[GGA-PBEsol] cubic LaPt4Ag in F-43m: phonon-limited resistivity at 300 K = 37.3 μΩ cm
[Stillinger-Weber (force field)] 4H-ZnS, ε_[11-20] = -2%, uniaxial: volume = 19.7 Å³/atom; vs experimental value: unstrained ZnS (4-layer polytype, P63mc): volume 19.81 Å³/atom (diffraction)
[PET-MAD-S 1.6 (machine-learned potential)] Sc4Pd4Ag3Au in Imm2: volume = 17.6 Å³/atom
[GGA-PBEsol] triclinic MgGa2S3Te in P1 (remark: doubtful): hole mass (harmonic mean over directions) = 0.482 m_e
[mTASK] tetragonal Ca4AsS2Cl in I4/mmm: mean electron mass = 0.45 m_e
[r2SCAN meta-GGA] orthorhombic RbCa2Cl5 in Immm, under +2.4% shear between [010] and [100] (remark: without LO-TO splitting): top optical phonon = 256 cm-1
[PET-OMat-S (machine-learned potential)] rhombohedral ordered Zn0.4Cd0.6S0.6Te0.4 in R3m: lowest optical phonon at the zone centre (negative if imaginary) = 25.35 cm⁻¹
[r2SCAN meta-GGA] AuCuAl in P3m1, on the lattice of AuCuZn: resistivity times mean free path, ρλ (in the basal plane) = 9.718 10⁻¹⁶ Ω m², resistivity times mean free path, ρλ (along c) = 11.32 10⁻¹⁶ Ω m²
[r2SCAN meta-GGA] trigonal KIrS2 in P-3m1: mean electron mass = 0.45 m_e
[r2SCAN meta-GGA] bixbyite-type Al2O3: volume = 8.8 Å³/atom; vs experimental value: Al2O3 (R-3c): volume 8.47 Å³/atom (diffraction)
[r²SCAN+D3(BJ)] LuBrI2 in P21/m: mean distance from Br to its 3 nearest neighbours = 2.917 Å
[GFN1-xTB (tight binding)] trigonal In3Al3NP5 in P3m1, ε_[1-100] = +1.5%, uniaxial: energy relative to the unstrained cell = 1.236 meV/atom, uniaxial stress, positive in tension = 1.226 GPa